DFT results

Calculations on NaH2I in Pmmn, no. 59 with DSH yield a calculated band gap of 7.17 eV.
With DFT (r2SCAN), we obtain for MgSn2Se3 in P-3m1, no. 164 a volume of 25.2 Å³/atom.
Calculations on Sn2Si2CGe3 in Amm2, no. 38 (-4.5% [001] uniaxial strain, lateral dimensions fixed) with DFT (PBEsol) (remark: without LO-TO splitting) yield a highest zone-center phonon of 538 cm-1.
With N12, we obtain for indium orthophosphate in I-4, no. 82 an electron effective mass of 0.70 m_e.
With MS0, we obtain for Co2NiRu5 in I4/mmm, no. 139 a magnetic moment of 0.42 μB/atom.
Calculations on InCuSe2 in R-3m with optPBE-vdW yield a calculated band gap of 0.00 eV. As measured, InCuSe2 (phase not stated) has a band gap of 1.06 eV (single crystal, 1.5 K, A exciton energy plus binding energy, p-type, photoluminescence).
With WC, we obtain for HfTiRuN3 in I4mm, no. 107 (remark: doubtful: it includes the strain energy of another functional's geometry) a formation energy of -1.11 eV/atom.
With DFT (r2SCAN), we obtain for Heusler HfPd2Sn in Fm-3m a density of 12.02 g/cm³, a mean distance to the nearest neighbour of 2.839 Å, a lattice constant a of 6.557 Å and a mean distance from the Hf site to its 8 nearest neighbours of 2.839 Å. In experiments on it, a = 6.527 Å (cubic MnCu2Al-type full Heusler, 300 K, powder XRD).